Simulation summary

Q: What does LDA give for SiGe (space group P3m1)?
A: The computed E_gap is 0.3 eV.
In the lab, Si0.5Ge0.5 (alloy, amorphous) shows an optical gap of 1.45 eV (film, hydrogenated a-Si,Ge:H, about 50 at.% Ge, glow discharge, Tauc plot).

Task: estimate the HSE06 result for Sr2TiRuO6 (strontium titanium ruthenium oxide) (space group P4/mmm) (external pressure of 1.5 GPa).
Answer: computed E_gap 0.0 eV

Task: estimate the LDA (VWN) result for Sc2GaN3 (space group Immm).
Answer: computed E_gap 0.7 eV

Task: estimate the HSE06@PBE result for PtPdF8 (platinum palladium fluoride) (space group C2) (-1% strain applied along the [100] axis) (remark: doubtful: the step to a band edge, which was taken from another method's bands, may not hold here).
Answer: computed E_gap 2.3 eV

Q: What does PBEsol give for Ag2MgHfSe4 (silver magnesium hafnium selenide) (space group P-3m1)?
A: The computed E_gap is 0.0 eV.

Q: What does HSEsol give for Ga3InAs2Sb2 (space group P3m1) (+2.4% biaxial strain parallel to (0001))?
A: The computed E_gap is 0.0 eV.

Task: estimate the PBE+D3(BJ) result for Ga2AlN3 (gallium aluminum nitride) (space group P3m1).
Answer: computed E_gap 2.2 eV
Experiment gives Ga2AlN3 (alloy, P63mc) a band gap of 4.09 eV (film, photoluminescence peak).

Task: estimate the PBE result for TaNb3V2N6 (space group P3m1) (+1.5% biaxial strain in the (0001) plane, other dimensions held).
Answer: computed E_gap 0.0 eV